{"formula": "HoNi2B2C", "sg": "I4/mmm", "xc": "r²SCAN", "magnetic moment per atom [μB per atom]": 0.6, "experimental value": "saturation moment per atom = 1.667 μB (single crystal, in a saturating field, 2 K, SQUID magnetisation)"}
{"formula": "NbMoHf2O8", "sg": "C222", "xc": "GGA-PBEsol", "magnetic moment per atom [μB per atom]": 0.2}
{"formula": "MnCu2Ga", "sg": "Fm-3m", "case": "(110) surface, 8.3 Å film", "xc": "r²SCAN", "magnetic moment per atom [μB per atom]": 1.0}
{"formula": "Mn4AlC2As", "sg": "P-6m2", "xc": "DFT-LDA", "magnetic moment per atom [μB per atom]": 0.9}